DFT results

1. Be₂IrTi (Fm-3m, cubic): r²SCAN volume 11.3 Å³ per atom
2. Sn₂ZrO₆ (P-31m, trigonal), temperature: 300, mass of: Sn, mass: 72.6: Boltzmann equation in r²SCAN, with Sn's mass set to 72.6 off-diagonal share of the phonon thermal conductivity at 300 K from r2SCAN Boltzmann transport with one atomic species assigned a different mass 1.68 %, Γ_4ph/Γ_total of heat-carrying phonons at 300 K (r2SCAN, BTE, mass of one element changed) 2.3 %, mean free path Λ_50 at which the normalized cumulative κ_lat reaches 0.5 (r²SCAN BTE, one element's mass modified, T = 300 K) 63.4 nm, κ_ph,a (300 K, r2SCAN BTE, modified mass for one atomic species) 18.53 W m⁻¹ K⁻¹, b-direction κ_ph at 300 K from the Peierls–Boltzmann equation at the r²SCAN level, with one element assigned a different atomic mass 18.53 W m⁻¹ K⁻¹, κ_L along c at 300 K (r2SCAN BTE, mass of one atomic species changed) 17.64 W m⁻¹ K⁻¹
3. Sc₂SiS (Cmcm, orthorhombic): r²SCAN, with independent particles film extinction coefficient at 193 nm 1.92, thin-film refractive index (n) at λ = 193 nm 2.08
4. BiAu₃Sr₂ (Pmmn, orthorhombic), (110) facet: r²SCAN γ_surf 0.58 J/m2
5. Nb₃Si (I-4, tetragonal), (150) facet: r²SCAN γ_surf 2.52 J/m2
6. Ti2CdC (P63/mmc): r²SCAN rigidity modulus 70 GPa, Young's modulus of elasticity 178 GPa
7. ZrLi₁₁Sb₅ (Cm, monoclinic): r²SCAN hydrostatic charge constant (d_h) 3.8 pC/N, max. piezoelectric shear coefficient d_shear 13.0 pC/N, max. thickness-shear k² 1.6 %
8. defect chalcopyrite In₂HgTe₄: HSE minimum vertical separation between the two lowest conduction bands near the CBM (HSE06, up to 5 eV) 0.94 eV
9. Pd₂₅Ge₉ (P-3, trigonal), (11-20) facet: r²SCAN+rVV10 γ_surf 1.77 J/m2
10. Ge-III: r²SCAN volume 20.9 Å³ per atom [measured: volume = 20.45 Å³/atom (diffraction)]
11. TiRb₂TeS₂ (Cmcm, orthorhombic), (110) facet: r²SCAN+rVV10 γ_surf 0.33 J/m2
12. WSc₂O₆ (P4₂/mnm, tetragonal): Boltzmann equation in r²SCAN relative coherence contribution to the lattice thermal conductivity at 300 K (BTE, r2SCAN) 6.19 %, r2SCAN Boltzmann-transport lattice thermal conductivity anisotropy (highest/lowest direction) at 300 K 1.10, lowest directional κ_L at 300 K (r2SCAN, phonon BTE) 9.51 W m⁻¹ K⁻¹, mean relative spectral width of the phonon modes at 300 K from Boltzmann transport theory at the r²SCAN level 2.29 %, isotropic average of the lattice thermal conductivity tensor at 300 K (Boltzmann transport, r2SCAN meta-GGA) 10.11 W m⁻¹ K⁻¹, r2SCAN orientationally averaged lattice thermal conductivity κ_lat for 20 nm grains at 300 K 4.19 W m⁻¹ K⁻¹
13. SnRb₂As₂O₆ (R-3m, rhombohedral): r²SCAN+rVV10 net spin moment 0.00 μB per atom
14. BiBa₃O (Pm-3m, cubic), (110) facet: r²SCAN γ_surf 0.38 J/m2
15. AlCuTeS (Cc, monoclinic): r²SCANh formation enthalpy -0.71 eV atom⁻¹
16. Hf₂Se₃ (Cc, monoclinic): r²SCAN+rVV10 net spin moment 0.00 μB per atom
17. AuMg₂Sr (Cmcm, orthorhombic): r²SCAN mass density 5.28 g cm⁻³, decomposition energy ΔE_d (compound minus competing phases) -10 meV per atom, E_coh per atom 2.66 eV atom⁻¹, density of states at the Fermi level 0.51 per eV per atom
18. defect chalcopyrite Ga₂HgS₄: Boltzmann equation in r²SCAN relative coherence contribution to the lattice thermal conductivity at 300 K (BTE, r2SCAN) 3.00 %, r2SCAN Boltzmann-transport lattice thermal conductivity anisotropy (highest/lowest direction) at 300 K 1.04, lowest directional κ_L at 300 K (r2SCAN, phonon BTE) 2.30 W m⁻¹ K⁻¹, mean relative spectral width of the phonon modes at 300 K from Boltzmann transport theory at the r²SCAN level 2.00 %, isotropic average of the lattice thermal conductivity tensor at 300 K (Boltzmann transport, r2SCAN meta-GGA) 2.36 W m⁻¹ K⁻¹
19. Zn₄ScLa (P6/mmm, hexagonal): r²SCAN mass density 6.11 g cm⁻³, decomposition energy ΔE_d (compound minus competing phases) -14 meV per atom, density of states at the Fermi level 0.62 per eV per atom
20. Sn₄Ag₄Y₃ (C2/m, monoclinic): r²SCAN formation enthalpy -0.55 eV atom⁻¹
21. Nb₂SrRbO₆ (P4/mmm, tetragonal): r²SCAN rigidity modulus 112 GPa, Young's modulus of elasticity 282 GPa
22. ordered Hf₀.₅Ti₀.₅N (P4/mmm, tetragonal): r²SCAN+rVV10 lowest principal plasma energy 7.94 eV, middle principal plasma frequency normalised by the highest 1, solar absorptance of a flat surface 20 %, daylight transmittance at a film thickness of 10 nm 70 %, negative of the ratio of the real to the imaginary part of the permittivity at 633 nm 4.11, reflectance at 633 nm 88 %
23. YInTe3 (Ama2): r²SCAN+rVV10, averaged at 300 K average hole effective mass 0.44 m_0
24. HgZnSe2 (I-42d): r²SCAN+rVV10 calculated E_g 0.44 eV
25. Li₃SbO₄ (P2/c, monoclinic): r²SCAN net spin moment 0.00 μB per atom
26. Bi₃AsSe₂ (C2/c, monoclinic): GGA-PBEsol formation enthalpy -0.15 eV atom⁻¹
27. α-Al₂SrO₄, temperature: 600: Boltzmann equation in r²SCAN average κ_L (r2SCAN, 600 K) 1.89 W m⁻¹ K⁻¹, lowest directional κ_L at 600 K (r2SCAN, phonon BTE) 1.73 W m⁻¹ K⁻¹, r2SCAN Boltzmann-transport lattice thermal conductivity anisotropy (highest/lowest direction) at 600 K 1.16, mean relative spectral width of the phonon modes at 600 K from Boltzmann transport theory at the r²SCAN level 4.72 %, relative coherence contribution to the lattice thermal conductivity at 600 K (BTE, r2SCAN) 44.78 %
28. pyroxene NiCaGe₂O₆: r²SCAN+U volume 11.8 Å³ per atom
29. HgAg₂SiSe₂S₂ (C2, monoclinic): HSE net spin moment 0.00 μB per atom
30. Sc₂SiTe (P6₃/mmc, hexagonal): r²SCAN rigidity modulus 45 GPa, Young's modulus of elasticity 113 GPa
31. Rb2InTe2 (P21/c): r²SCAN ion-clamped dielectric constant (r²SCAN) 5.72
32. V₂Ag₂O₇ (C2/c, monoclinic): r²SCAN+U mass density 4.19 g cm⁻³, decomposition energy ΔE_d (compound minus competing phases) 38 meV per atom